DFT results

r²SCAN gives PtSr3P4 (Immm, #71) a bulk modulus B0 of 64 GPa. r²SCAN+rVV10 predicts that GdKTe2 (R-3m, #166) has a bulk modulus B0 of 31 GPa. r²SCAN gives BaHfB2O6 (R-3c, #167) a bulk modulus B0 of 100 GPa. r²SCAN predicts that NiPdO2 (R-3m) has a bulk modulus B0 of 198 GPa. r²SCAN+U gives MnNa4O4 (P-1, #2) a bulk modulus B0 of 59 GPa. r²SCAN gives BeNi3Ti2 (P6_3/mmc, #194) a bulk modulus B0 of 181 GPa. r²SCAN predicts that MoV2 (Fmmm, #69) has a bulk modulus B0 of 220 GPa. r²SCAN predicts that Zn2Zr4N (Fd-3m, #227) has a bulk modulus B0 of 136 GPa. r²SCAN gives PaPrO4 (I4_1/amd, #141) a bulk modulus B0 of 200 GPa. In the lab, Na2SO4 (Fddd) shows a bulk modulus of 43.4 GPa (thenardite, single crystal, 298 K, adiabatic). r²SCAN predicts that Na2SO4-V has a bulk modulus B0 of 48 GPa. r²SCAN gives KV3O7 (Pmmn) a bulk modulus B0 of 35 GPa. r²SCAN+D4 predicts that ScSb24As7S48 (Cm, #8) has a bulk modulus B0 of 25 GPa. r²SCAN+rVV10 gives GaMg2CuTe4 (I-42m, #121) a bulk modulus B0 of 46 GPa. r²SCAN gives VPtO4 (Cmmm, #65) a bulk modulus B0 of 266 GPa. r²SCAN gives Hf2Re3Mn (P63/mmc) a bulk modulus B0 of 228 GPa. Experimentally, CoFe (Pm-3m) has a bulk modulus of 188 GPa (300 K). r²SCAN predicts that CoFe (Fd-3m, #227) has a bulk modulus B0 of 199 GPa. r²SCAN gives InMoZr2 (P4/mmm, #123) a bulk modulus B0 of 123 GPa. r²SCAN gives IrBa2O6 (Fm-3m, #225) a bulk modulus B0 of 64 GPa. r²SCAN+rVV10 predicts that Ti3ZnO (Cmcm) has a bulk modulus B0 of 163 GPa. r²SCAN gives W7TeO24 (P1) a bulk modulus B0 of 54 GPa. r²SCAN gives Sn4Ni3 (C2/m, #12) a bulk modulus B0 of 113 GPa. r²SCAN+rVV10 predicts that MoCoB (Pnma) has a bulk modulus B0 of 334 GPa. r²SCAN+rVV10 gives Ga4Na3KSe6 (C2/m, #12) a bulk modulus B0 of 33 GPa. r²SCAN gives ilmenite-type MnCoO3 a bulk modulus B0 of 204 GPa.